[ωB97X] Cs2BaCd2Se4 (space group C2/m): calculated minimum direct energy gap = 6.574 eV
[B3LYP] KIn3Sb2Te2 (space group P-4m2): calculated minimum direct energy gap = 1.103 eV
[B3PW91] InAl3PAs3 (space group Pmm2): calculated minimum direct energy gap = 2.463 eV
[GW (G0W0@r²SCAN)] C10H6Cl6N2O2 (space group P-1): calculated minimum direct energy gap = 5.003 eV
[LDA] YRbCl2Br2 (space group R3m): calculated minimum direct energy gap = 3.957 eV
[HSE06] Pb4Cu4TeSSe4 (space group P-1), -2.4% biaxial strain in the (100) plane: calculated minimum direct energy gap = 0.779 eV
[rSCAN] gallium orthoarsenate (space group P2_1/c), on the lattice of ScAsO4: calculated minimum direct energy gap = 0.630 eV
[r²SCAN+D3(BJ)] C4H12Ag2N4O8Pt (space group P2_1/c), at 2 GPa: calculated minimum direct energy gap = 1.427 eV
[vdW-DF] SrMgZnF6 (space group P312), +0.5% biaxial strain in the (0001) plane: calculated minimum direct energy gap = 5.913 eV
[B3LYP] TiSnPtSe6 (space group P312), at 2 GPa (remark: doubtful): calculated minimum direct energy gap = 1.091 eV
[MS-B86bl] MoO3-II (space group P21/m), -1.5% biaxial strain in the (001) plane: calculated minimum direct energy gap = 2.740 eV; vs measured: MoO3 (orthorhombic alpha-MoO3, Pnma): smallest direct gap 3.2 eV (nanostructure, diffuse reflectance spectroscopy)
[LDA] BeNaKGeI6 (space group R3): calculated minimum direct energy gap = 3.128 eV
[B1WC] ordered GeSe0.6Te0.4 (space group C2/m), at 1.5 GPa: calculated minimum direct energy gap = 0.533 eV
[HSE06] AgI3 (space group R-3m): calculated minimum direct energy gap = 1.131 eV
[GW (G0W0@PBE)] Ba3Sc2Bi4 (space group C2/m), +0.75% biaxial strain in the (100) plane: calculated minimum direct energy gap = 1.129 eV
[DD-PBE0] indium beta-alumina (Al11InO17), +2% biaxial strain in the (10-10) plane: calculated minimum direct energy gap = 6.074 eV